Simulation summary

When rhombohedral Hf4SiC5 (R3m, no. 160) is calculated with LAK, the computed band gap E_g is 0.00 eV.
When orthorhombic PtTe2 (Pnma, no. 62) is calculated with HSE06+D3(BJ), the computed band gap E_g is 0.00 eV. In the lab, PtTe2 (layered 1T, P-3m1) shows a band gap of 0.5 eV (monolayer, scanning tunneling spectroscopy).
We ran DFT-HSE06 on orthorhombic Hg3ZnS2Se2 (Cmm2, no. 35) and found that its computed band gap E_g is 0.66 eV.
When TaWMo4RuIr (Pmm2) is calculated with DFT-HSE06, the computed band gap E_g is 0.00 eV.
We ran LAK on orthorhombic Mo2RhPt (Cmmm, no. 65) and found that its computed band gap E_g is 0.00 eV.
We ran DFT-PBEsol on monoclinic Li3Cu7 (C2/m, no. 12) and found that its computed band gap E_g is 0.00 eV.
We ran DFT-HSE06 on rhombohedral Ti3CrN4 (R-3m, no. 166) and found that its computed band gap E_g is 0.00 eV.
When monoclinic SrCaNi4F12 (C2/m, no. 12) ((001) in-plane biaxial strain of +2%) is calculated with DFT-PBEsol, the computed band gap E_g is 1.42 eV.
When trigonal MgHg3Se3Te (P3m1, no. 156) is calculated with DFT-PBEsol, the computed band gap E_g is 0.00 eV.
We ran MVS on trigonal BaMoWO6 (P-31m, no. 162) and found that its computed band gap E_g is 0.00 eV.
When Hf4WN4 (I4/m) (+2.4% biaxial strain in the (100) plane) is calculated with DFT (LDA), the computed band gap E_g is 0.00 eV.
When In2S3 (R-3c) (+5.4% shear strain between [11-20] and [1-100]) is calculated with DD-RSH-CAM, the computed band gap E_g is 1.43 eV. In experiments on unstrained In2S3 (β, I41/amd), the band gap is 2.0 eV (direct).
When monoclinic Nb5Au (C2/m, no. 12) is calculated with DFT-HSE06, the computed band gap E_g is 0.00 eV.
We ran DFT-HSE06 on orthorhombic Rb6O2ClBr (Cmmm, no. 65) and found that its computed band gap E_g is 1.74 eV.
We ran DFT-HSE06 on rhombohedral Pb2Se3 (R-3m, no. 166) (at the lattice parameters of Sn2Se3) and found that its computed band gap E_g is 0.00 eV.
When orthorhombic Sr2Mn4Si3Ge (Amm2, no. 38) (under an applied pressure of 4 GPa) is calculated with DFT-r2SCAN, the computed band gap E_g is 0.00 eV.
We ran DFT-PBEsol on monoclinic Pt2SbN3 (P21, no. 4) (at the lattice parameters of Pt2AsN3) and found that its computed band gap E_g is 0.26 eV.
When WMo2Se6 (P-6m2) (+3% biaxial strain in the (0001) plane) is calculated with rMGGAC, the computed band gap E_g is 0.61 eV.
We ran DFT-HSE06 on Ag13In3 (Amm2) (+2% uniaxial strain along [100]) and found that its computed band gap E_g is 0.00 eV.
We ran DFT-r2SCAN on cubic KTaO3 and found that its computed band gap E_g is 2.58 eV. Experiment gives it a band gap of 3.5 eV (powder, diffuse reflectance).
When orthorhombic Rh2ZnPdBi8 (Fmmm, no. 69) is calculated with DFT-HSE06, the computed band gap E_g is 0.00 eV.
When monoclinic Fe9Al2Ga (C2/m, no. 12) (ordered, space group Immm) is calculated with HSEsol, the computed band gap E_g is 0.00 eV.
When C6Cl6 (P21/c) is calculated with r2SCAN+D3(BJ), the computed band gap E_g is 3.66 eV.
We ran MS-PBEl on orthorhombic Sr2IrPtGa4 (Amm2, no. 38) ((001) in-plane biaxial strain of -0.75%) and found that its computed band gap E_g is 0.00 eV.
We ran DFT-HSE06 on tetragonal Ta4VMn5 (P4/mmm, no. 123) ((001) in-plane biaxial strain of -1%) and found that its computed band gap E_g is 0.00 eV.
When monoclinic Pb3SnSe4 (C2/m, no. 12) (under an applied pressure of 1 GPa) is calculated with vdW-DF-cx, the computed band gap E_g is 0.15 eV.
We ran TPSSh on tetragonal MgAg2SnSe4 (I-42m, no. 121) (biaxially strained by +1.5% in the (110) plane, cell otherwise fixed) and found that its computed band gap E_g is 0.83 eV.
When Mg4Pt2GaPb (P-6m2) is calculated with LAK, the computed band gap E_g is 0.00 eV.
When orthorhombic C10H4F2O2Se (Pnma, no. 62) is calculated with DSH, the computed band gap E_g is 5.97 eV.
We ran LC-ωPBE on rhombohedral CaS2C2O6H6 (R-3, no. 148) and found that its computed band gap E_g is 12.19 eV.
When tetragonal Ta3NbMo2 (I4/mmm, no. 139) ((001) in-plane biaxial strain of +1%) is calculated with MS2, the computed band gap E_g is 0.00 eV.
We ran DFT-HSE06 on Be2CuScTe4 (Ama2) and found that its computed band gap E_g is 1.75 eV.